The (110) surface plane of CoPt8 (I4/mmm) was studied in r²SCAN, where its work function equals 5.62 eV.
Within r2SCAN+U, scaled to measurement, Ca2SnBr6 (R-3m) is found to have an energy of Mn²⁺'s emission from r2SCAN+U of 2.05 eV.
Within r²SCAN, the (211) surface plane of half-Heusler TaRhSn (remark: may be polar) is found to have a surface energy of 2.22 J/m².
Within HSE06 with spin-orbit coupling, Sc3SbTe2 (R-3m) is found to have a computed band gap of 0.00 eV.
perovskite YFO was studied in r2SCAN+U, where its net magnetic moment equals 0.00 μB per atom.
UIr (Cmcm) was studied in r²SCAN, where its energy of the cheapest swap of two unlike atoms equals 3.67 eV.
Within r²SCAN, TlNd3Te2 (Pnma) (remark: 4f levels left out) is found to have a computed band gap of 0.00 eV.
The (100) surface plane of Be8HgCd7Si16As32 (I-4) was studied in r²SCAN, where its surface energy equals 0.72 J/m².
KTlZrS3 (P21/m) was studied in r2SCAN+rVV10, where its bulk modulus equals 41 GPa.
TiMoGe (Pnma) (elements: metals) was studied in r²SCAN, where its energy of the cheapest swap of two unlike atoms equals 0.61 eV.
Within HSE06+MBD-FI, Ge3AsP2 (C2/m) (scheme: MBD-FI, parts: layers) is found to have an exfoliation energy in HSE06+MBD-FI of 16.4 meV/Å².
Within HSEsol, MgCd3Te4 (P-43m) is found to have a net magnetic moment of 0.00 μB per atom.
Fe3Co4Ge2 (P-3m1) was studied in r²SCAN, where its energy of the cheapest swap of two unlike atoms equals 0.30 eV.
Within r²SCAN, In3Se4 (C2/m) is found to have a computed least direct gap of 1.50 eV and a computed band gap with spin-orbit coupling of 1.42 eV. In experiments on In3Se4 (phase not stated), the optical gap is 0.55 eV (approximate, self-doped n-type).
Ruddlesden-Popper Ba3Zr2S7 (I4/mmm) was studied in r²SCAN, where its volume equals 26.9 Å³ per atom. Measurements on Ba3Zr2S7 (I4/mmm) find a volume of 26.55 Å³/atom (295 K, diffraction).
Within r²SCAN, 4H-germanium is found to have a formation energy of 0.00 eV per atom.
Ni5Cu6 (C2/m) was studied in r²SCAN, where its shear modulus equals 75 GPa and its Young's modulus equals 198 GPa.
Within r²SCAN, the (010) surface plane of FeCo2B (Pnma) is found to have a surface energy of 2.80 J/m².
lead zirconate titanate 50/50 (Pb2ZrTiO6) (P4mm) was studied in r2SCAN+rVV10, where its formation energy equals -2.68 eV per atom.
Within r²SCAN, Zn5TeSe4 (I-4) is found to have a formation energy of -0.78 eV per atom.
ZrTaSi (I4/mmm) was studied in r²SCAN, where its mean surface energy of the equilibrium shape equals 2.202 J/m², its flatness of the equilibrium shape equals 1.14, its elongation of the equilibrium shape equals 1, its sphericity of the equilibrium shape equals 0.93 and its formation energy of a 5 nm particle equals -0.443 eV per atom.
Within r²SCAN, InCl3 (C2/m) is found to have a bulk modulus of 12 GPa.
Within a hydrogen-like model (on r2SCAN's band mass), a Tl atom occupying a Be lattice site (Tl_Be) in Be2SnSiAs4 (I-4) (remark: a hydrogen-like estimate) is found to have a defect's donor level, below the conduction-band bottom of 0.03 eV and a defect's deepest level, from the nearer band edge of 0.03 eV.
Within r²SCAN, Ti3PdZn2 (P4mm) is found to have a volume of 15.4 Å³ per atom.